When Ni<sub>4</sub>NaH<sub>8</sub> (space group I-4m2) is calculated with DFT-r2SCAN, the E<sub>f</sub> is 0.02 eV/atom.
We ran r2SCAN+rVV10 on Sr3Si2As4 (space group C2/c) and found that its atomic volume is 26.7 Å³/atom. As measured, Sr3Si2As4 (C2/c) has a volume of 26.78 Å³/atom (diffraction).
We ran DFT-r2SCAN on Sc2InAl (space group Fm-3m) and found that its modulus of rigidity is 33 GPa and its elastic modulus (E) is 86 GPa.
When hexagonal Pt<sub>3</sub>U is calculated with DFT-r2SCAN, the atomic volume is 17.8 Å³/atom. As measured, it has a volume of 17.62 Å³/atom (diffraction).
We ran r2SCAN+rVV10 on TeF<sub>6</sub> (space group R-3) and found that its modulus of rigidity is 8 GPa and its elastic modulus (E) is 21 GPa.
When FeHfGe (space group P-62m) is calculated with DFT-r2SCAN, the density is 10.93 g/cc, the energy relative to competing phases is 20 meV atom⁻¹, the cohesive energy per atom is 5.54 eV/atom and the density of states at the Fermi energy is 0.43 per eV per atom.
When Hf3TiN4 (space group R-3m) is calculated with DFT-r2SCAN, the calculated energy gap is 0.00 eV.
When Cr<sub>2</sub>FeLi<sub>3</sub>O<sub>6</sub> (space group C2/m) is calculated with LDA+U, the spin-spiral wave vector magnitude q from the generalized Bloch theorem is 0 ° per nm.
When AlTaTiC (space group P6<sub>3</sub>mc) is calculated with DFT-r2SCAN, the net magnetic moment μ is 0.00 Bohr magnetons per atom.
We ran DFT-r2SCAN on ZrFe4Si2 (space group Pnnm) and found that its net magnetic moment μ is 1.33 Bohr magnetons per atom.
When half-Heusler SnNiTi is calculated with DFT-HSE06, the calculated minimum direct energy gap is 1.59 eV.
We ran r2SCAN+rVV10 on Sr<sub>2</sub>SnO<sub>8</sub>H<sub>8</sub> (space group P2<sub>1</sub>/c) and found that its density is 3.90 g/cc, its energy relative to competing phases is -12 meV atom⁻¹ and its cohesive energy per atom is 4.32 eV/atom.